First-principles data

1. Zr₆CoSe₂ (P-62m, No. 189): LDA (VWN) density of states within about 0.2 eV of the Fermi energy 0.668 states/eV per atom
2. LiRhSe₂ (R-3m, No. 166): r²SCAN (remark: doubtful) conduction-band effective mass 0.64 m_0
3. LuGeTe₃ (P-31m, No. 162): rVV10 harmonic mean of the directional hole effective masses 0.275 m_0
4. Al3As2Sb (I-4m2): PBEsol+D3(BJ) (remark: doubtful: it includes the strain energy of another functional's geometry) heat of formation -0.22 eV atom⁻¹
5. Pd₂Cd₅Ag (Cmmm, No. 65): r²SCAN (remark: without LO-TO splitting) highest phonon wavenumber at q = 0 (without LO–TO splitting) 171 1/cm
6. In₅P₂As₃ (I-4m2, No. 119), lattice fixed to that of In₅P₂Sb₃: HISS computed smallest direct gap 0.360 eV; vs observed: In5P2As3 (alloy, F-43m): band gap 0.79 eV (film, 77 K, photoluminescence)
7. Al₂S₂Se (Imm2, No. 44): DFT-LDA heat of formation -1.04 eV atom⁻¹
8. TaVPt₆ (Cmmm, No. 65), +2.4% biaxial strain parallel to (001): DFT-LDA density of states within about 0.2 eV of the Fermi energy 0.674 states/eV per atom, spin polarisation near the Fermi level 6.94 %, maximum local spin moment 0.342 μ_B, strain energy 27.60 meV/atom, half-trace of the in-plane stress tensor (compression negative) 12.32 GPa
9. L10 NiPt: AM05 total magnetic moment per atom 0.51 μ_B/atom; vs observed: Ni0.5Pt0.5 (alloy, Fm-3m): saturation moment per atom 0.22 μB (average moment per atom)
10. CuLu₃Sb₂Te₂ (P-4m2, No. 115): HSE computed smallest direct gap 1.911 eV, harmonic mean of the directional hole effective masses 0.898 m_0
11. Sn2ZrS2Se4 (P-3m1), on the lattice of Sn2TiS2Se4: rVV10 (remark: without LO-TO splitting) highest phonon wavenumber at q = 0 (without LO–TO splitting) 305 1/cm
12. CsLuSeTe (R3m, No. 160): HSE computed electronic band gap 2.04 eV
13. K₆B₂AsP₃ (P1, No. 1): MACE-MPA-0 (machine-learned potential) incompressibility 19 GPa
14. RbWF6 (R-3), on the lattice of RbCrF6: PET-OMat-S (machine-learned potential) (remark: without LO-TO splitting) highest phonon wavenumber at q = 0 (without LO–TO splitting) 640 1/cm
15. Hf4BN3 (Pm-3m): OFR2 computed electronic band gap 0.00 eV
16. ZrNbTi2Ge2 (I4mm): optB88-vdW (remark: doubtful: it includes the strain energy of another functional's geometry) NbTiGe–ZrTiGe mixing energy (I4/mmm endmembers as reference) -6.657 meV/atom